Formula; Space group; System; Method; Remark; Calculated band gap [eV]; observed
Co1 Ni1 Zr2; P2_1/m; (001) in-plane biaxial strain of +1%, no out-of-plane cell relaxation; PBEsol; -; 0.00; -
Bi1 In1 O4; P2/c; (001) plane strained biaxially by +1.5%; M11; doubtful; 6.21; -
BaYAgS2Se; Cmcm; -; HSE06; -; 2.33; -
B2 N1 P1; P-4m2; (001) plane strained biaxially by +1%; WC; -; 0.36; -
BaSbO3; R-3; -; rev-vdW-DF2; -; 0.91; BaSbO3 (breathing-distorted cubic perovskite, Fm-3m): smallest direct gap = 2.54 eV (powder, 300 K, diffuse reflectance spectroscopy)
ordered Cd0.5Hg0.5S; I-42d; (100) in-plane biaxial strain of +1.5%, no out-of-plane cell relaxation; PBEsol; doubtful: the gap is so narrow that the bands may be crossed or inverted; 0.14; -
HfSe2Cl2; P-1; -; HSE06+D3; -; 2.39; -
Pb1 Si1 Sn2; P-6m2; -; HSEsol; -; 0.00; -
Cd3 S2 Sn1 Te2; P3m1; 6 GPa; WC; -; 0.00; -
cubic antiperovskite Sr3GeO; Pm-3m; -; HSE06; -; 0.29; -
SnGe5N8; Pm; -; HSEsol+SOC; -; 3.24; -
Hf1 In3 N3 Zr5; Cm; -; HSE06; -; 0.00; -